DFT results

## R8 Ge
PET-OMat-S (machine-learned potential) results
energy relative to the P43212 structure: -5.71 meV/atom

## VPBr, atomically thin sheet, -1% biaxial strain in its plane
DFT (r2SCAN) results
remark: doubtful
net magnetic moment: 0.22 μB per atom

## intermetallic HfZrPdAl (F$\bar{4}$3m, cubic)
DFT (r2SCAN) results
density of states within about 0.2 eV of the Fermi level: 1.517 states/eV per atom
mean Fermi velocity: 2.350 10⁵ m/s

## CsRbAgAsCl6 (F-43m)
MACE-MPA-0 (machine-learned potential) results
bulk modulus: 24 GPa

## GaAlPSb (P3m1, trigonal), +3.38% shear strain between [1-100] and [0001]
hybrid DFT (HSE06) results
remark: doubtful: the step to a band edge, which was taken from another method's bands, may not hold here
calculated band gap: 0.00 eV

## pyrite-type NiAs$_{2}$
PET-OMat-S (machine-learned potential) results
remark: without LO-TO splitting
highest zone-center phonon frequency: 265 cm⁻¹

## HfSi$_{2}$CGe$_{2}$ (P3m1, trigonal)
DFT (PBE) results
lattice constant a: 3.168 Å
lattice constant c: 11.50 Å
density: 6.511 g/cm³
mean distance to the nearest neighbour: 2.224 Å

## SrPbSnTiO$_{6}$ (I$\bar{4}$, tetragonal), +1.5% biaxial strain in the (100) plane, other dimensions held
DFT (LDA) results
hole mass (harmonic mean over directions): 1.232 m_e
energy relative to the unstrained cell: 6.754 meV/atom
mean in-plane stress, positive in tension: 5.951 GPa

## copper beryllium nitride CuBeN (P2$_{1}$/c, monoclinic)
PBE+D4 results
remark: doubtful: it includes the strain energy of another functional's geometry
formation energy: -0.38 eV per atom

## intermetallic Li$_{2}$MgSn (P4/mmm, tetragonal)
DFT (PBE) results
lowest optical phonon at the zone centre (negative if imaginary): 116.9 cm⁻¹

## tin oxide Sn$_{5}$O$_{6}$ (P2$_{1}$/c, monoclinic)
HSE06@PBE results
calculated band gap: 2.22 eV

## lithium vanadium oxide Li$_{3}$VO$_{4}$ (Pmn2$_{1}$, orthorhombic), -0.75% biaxial strain in the (001) plane
DFT (PBEsol) results
longest distance from V to its first shell of neighbours: 1.719 Å
strain normal to the (001) plane: 0.695 %

## ordered Sc$_{0.5}$In$_{0.5}$N (P4/mmm, tetragonal)
DFT (r2SCAN) results
formation energy: -1.03 eV per atom

## Mg3Cu2O5 (Immm)
PBE+D3 results
net magnetic moment: 0.20 μB per atom

## intermetallic MnFeCo (I4mm, tetragonal), +3.38% shear strain between [100] and [001]
DFT (PBEsol) results
remark: doubtful
density of states within about 0.2 eV of the Fermi level: 1.489 states/eV per atom
mean Fermi velocity: 2.543 10⁵ m/s
spin polarisation near the Fermi level: -26.38 %
largest spin moment on one atom: 1.778 μB

## In$_{2}$Si$_{2}$O$_{7}$ (C2/m, monoclinic)
PBE+D2 results
calculated smallest direct gap: 2.997 eV

## calcium tin oxide CaSnO$_{3}$ (R3m, rhombohedral)
DFT (LDA) results
formation energy: -2.43 eV per atom

## nickel gallium germanide Ni$_{2}$GaGe$_{3}$ (C222$_{1}$, orthorhombic)
DFT (PBE) results
volume: 15.0 Å³ per atom

## lead magnesium sulfide PbMgS$_{2}$ (P3m1, trigonal)
DFT (PBE) results
density: 4.247 g/cm³
mean distance to the nearest neighbour: 2.569 Å
lattice constant a: 4.140 Å
lattice constant c: 7.789 Å
mean distance from the Mg site to its 4 nearest neighbours: 2.498 Å

## Mg$_{2}$HgSeTe$_{2}$ (I$\bar{4}$m2, tetragonal), +1.2% biaxial strain in the (001) plane
DFT (PBE) results
volume: 32.7 Å³ per atom

## cobalt nickel silicide CoNi$_{4}$Si$_{10}$ (I4/mmm, tetragonal), -3% uniaxial strain along [100]
SevenNet-l3i5 (machine-learned potential) results
volume: 13.2 Å³ per atom

## hafnium tin oxide HfSnO$_{4}$ (Cmmm, orthorhombic), +1% biaxial strain in the (001) plane
DFT (PBEsol) results
volume: 12.5 Å³ per atom

## Mg2GeTiO6 (Cc), on the lattice of Mg2GeSiO6
DFT (r2SCAN) results
hole mass (harmonic mean over directions): 3.027 m_e

## Mo$_{4}$S$_{6}$SeTe (Pm, monoclinic), +0.75% shear strain between [010] and [001]
PET-MAD-S 1.6+D3(BJ) (machine-learned potential) results
energy relative to the unstrained cell: 0.076 meV/atom
shear stress: 0.128 GPa

## ordered Ge$_{0.5}$Si$_{0.5}$C (P3m1, trigonal), +1% biaxial strain in the (0001) plane
PET-OMat-S+D3(BJ) (machine-learned potential) results
volume: 11.3 Å³ per atom

## indium gallium aluminum arsenide InGaAlAs$_{3}$ (P3m1, trigonal)
PET-OMat-S (machine-learned potential) results
lowest optical phonon at the zone centre (negative if imaginary): 44.09 cm⁻¹

## H$_{4}$MgZnO$_{4}$ (C2/m, monoclinic)
PBE+D3(BJ) results
lowest optical phonon at the zone centre (negative if imaginary): 146.1 cm⁻¹
mean electronic relative permittivity: 3.000
long-wavelength refractive index (mean over directions): 1.732

## intermetallic CoPdAuIn (F$\bar{4}$3m, cubic), at 4 GPa
DFT (PBEsol) results
volume: 15.2 Å³ per atom

## strontium molybdenum chromium oxide Sr$_{3}$MoCrO$_{7}$ (I4mm, tetragonal)
PBE+U results
formation energy: -2.78 eV per atom

## calcium copper oxide CaCuO$_{2}$ (P4/mmm, tetragonal)
DFT (PBE) results
remark: without LO-TO splitting
highest zone-center phonon frequency: 577 cm⁻¹
observed: CaCuO2 (infinite-layer, P4/mmm): highest zone-centre phonon 573 cm⁻¹ (film, 300 K, infrared reflectivity)

## 2H-GeC
DFT (r2SCAN) results
calculated smallest direct gap: 3.258 eV

## rocksalt PaC
DFT (PBEsol) results
remark: without LO-TO splitting
highest zone-center phonon frequency: 389 cm⁻¹